Calculated properties

LDA gives the CoNi$_{2}$Si$_{6}$(100) surface in Immm (5.6 Å thin film) a ⟨d$_{NN}$⟩ of 2.281 Å, a film thickness (nucleus to nucleus) of 3.819 Å and a separation of the closest pair of atoms of 2.247 Å.
PBE predicts that tetragonal tungstia in P4/ncc has a length of lattice vector a of 5.341 Å, a cell length c of 7.969 Å, a density of 6.775 g/cm^3, a ⟨d$_{NN}$⟩ of 1.842 Å and a separation of the closest pair of atoms of 1.769 Å. Experiment gives WO3 (P4/ncc) a = 5.288, c = 7.863 Å (diffraction). Experiment gives WO3 (monoclinic, P21/c) a density of 7.2 g/cm³.
HSE03 predicts that the AlBiO$_{3}$(11$\bar{2}$0) surface in R$\bar{3}$ (5.0 Å thin film) has an ionization potential of 6.7 eV.
rSCAN gives a tellurium-for-antimony substitution (Te$_\text{Sb}$) (next to 4 In) in InGaSb$_{2}$ in R3m (with 25% tellurium) (remark: doubtful) a DOS within ~0.4 eV of E$_{F}$ of 0.339 states/eV per atom.
LDA gives FeW$_{3}$Co$_{2}$Ni$_{2}$ in Cmm2 (remark: doubtful: it includes the strain energy of another functional's geometry) a formation energy referenced to the Pmmm phases of W$_{2}$CoNi and Fe$_{2}$CoNi of -8.999 meV per atom.
PBEsol gives PdNiSi$_{2}$ in Pmn2$_{1}$ a heat of formation of -0.6 eV atom⁻¹.
PBEsol gives the neutral silicon vacancy (V$_\text{Si}$) in Ti$_{2}$SiGe in Pmmm (32-atom simulation cell) a DOS within ~0.4 eV of E$_{F}$ of 0.710 states/eV per atom.
LDA predicts that a molybdenum-for-tungsten substitution (Mo$_\text{W}$) in a sheet of tungsten(IV) sulfide (1 out of 12) has an electron affinity of 4.2 eV.
r2SCAN gives neutral antisite antimony on the indium sublattice (Sb$_\text{In}$) (next to 3 P and 1 Sb) in In$_{5}$P$_{2}$AsSb$_{2}$ in Cm (30-atom simulation cell) a mean outward displacement of first-shell atoms from the defect site of 0.112 Å and a largest displacement of a host atom of 0.176 Å.
HSE06 gives a sheet of Ga2TeS an electron affinity of 3.5 eV.
PBEsol+D3(BJ) predicts that an indium-for-tin substitution (In$_\text{Sn}$) in 1T-stannic selenide (1 out of 9) (remark: doubtful: it includes the strain energy of another functional's geometry) has a ΔE$_{sub}$ of 0.4 eV.
PBE predicts that the TaNbTe$_{8}$(100) surface in P422 (19.9 Å thin film) has a ⟨d$_{NN}$⟩ of 2.902 Å, a film thickness (nucleus to nucleus) of 17.45 Å and a separation of the closest pair of atoms of 2.867 Å.
r2SCAN gives CoPtNi$_{2}$Si$_{4}$ in P2$_{1}$/m (remark: doubtful: it includes the strain energy of another functional's geometry) a heat of formation of -0.5 eV atom⁻¹.
rev-vdW-DF2 predicts that the Si$_{2}$CGe(11$\bar{2}$0) surface in P3m1 (3.5 Å thin film) has an ionization potential of 4.8 eV.
PBEsol predicts that Al substituting for Si (next to 2 Si, 3 Ti and 4 Zr) in ZrTiSi2 in Pmc21 (1 in 16) has a ΔE$_{sub}$ of 1.0 eV.
PBEsol gives the Cd$_{5}$S$_{3}$Se$_{2}$(11$\bar{2}$0) surface in R3m (4.2 Å thin film) a calculated bandgap energy of 2.0 eV.